compound & space group & case & functional & volume [Å³/atom] & lab value \\
\hline
cubic Rb$_2$AgNiF$_6$ (rubidium silver nickel fluoride) & Fm$\bar{3}$m & - & MACE-MPA-0 (machine-learned potential) & 16.1 & - \\
Ru2In3Pb & Fmmm & - & DFT (r2SCAN) & 21.6 & - \\
orthorhombic Fe-Co-Ni compound Fe$_3$CoNi$_8$ & Cmmm & - & MEAM (force field) & 11.2 & - \\
CoNiAl2 & P21/m & - & DFT (r2SCAN) & 12.0 & - \\
G-phase Al$_{12}$Mn & - & at 20 GPa & DFT (r2SCAN) & 13.5 & - \\
tetragonal Zr-Ir-Au compound ZrIr$_2$Au & P4/mmm & - & DFT (PBEsol) & 15.9 & - \\
orthorhombic V$_2$P (vanadium phosphide) & Pnma & - & PET-OMat-S (machine-learned potential) & 12.7 & - \\
tetragonal Sc$_2$FeAlC (scandium iron aluminum carbide) & P4/mmm & at 9 GPa & DFT-LDA & 13.5 & - \\
VPt2S6 & R-3 & spins alternating (10-10) planes & rVV10 & 19.0 & - \\
Pt5Cu2Al7 & Cmmm & -2.4% biaxial strain in the (001) plane & PET-OMat-S (machine-learned potential) & 14.2 & - \\
TaNbZr2Ti4As4 & Amm2 & - & DFT (PBEsol) & 16.5 & - \\
tetragonal Cu$_9$In$_2$Ge (copper indium germanide) & P4/mmm & - & DFT-LDA & 12.7 & - \\
monoclinic Zr$_2$TiMoN$_4$ (zirconium titanium molybdenum nitride) & P2/m & +1.5% biaxial strain in the (100) plane & PET-MAD-S 1.6 (machine-learned potential) & 11.1 & - \\
Nb3Ru2Mo4 & P-3m1 & - & DFT (r2SCAN) & 15.9 & - \\
monoclinic C$_{13}$H$_{11}$Br$_2$N$_2$Sb & Cm & -1% biaxial strain in the (001) plane & DFT (r2SCAN) & 13.0 & unstrained C13H11Br2N2Sb (Cm): volume 12.23 Å³/atom (120 K, diffraction) \\
cubic PtBr$_2$ (platinum bromide) & Pa$\bar{3}$ & - & DFT-LDA & 21.3 & - \\
Ge5C & Fmmm & - & DFT (PBEsol) & 20.1 & - \\
trigonal La-Pt-Au compound La$_6$Pt$_2$Au & P$\bar{3}$1m & - & PET-OMat-S (machine-learned potential) & 35.6 & - \\
rhombohedral CaGeSe$_2$O$_8$ & R$\bar{3}$m & - & DFT (PBEsol) & 13.6 & - \\
cubic Na$_3$CaYSe$_4$ (sodium calcium yttrium selenide) & P$\bar{4}$3m & - & PET-OMat-S (machine-learned potential) & 31.4 & - \\
Hf2Ir3Ni4 & C2/m & - & PET-OMat-S (machine-learned potential) & 14.7 & - \\
MgZn4STe4 & I-4m2 & +1.5% uniaxial strain along [110] & DFT (PBEsol) & 27.1 & - \\
orthorhombic ordered ZnS$_{0.25}$Se$_{0.75}$ & Pmm2 & - & r2SCAN+rVV10 & 21.6 & - \\
cubic Nb-Pt compound NbPt$_2$ & Fd$\bar{3}$m & - & DFT-LDA & 16.0 & NbPt2 (Immm): volume 15.60 Å³/atom (diffraction) \\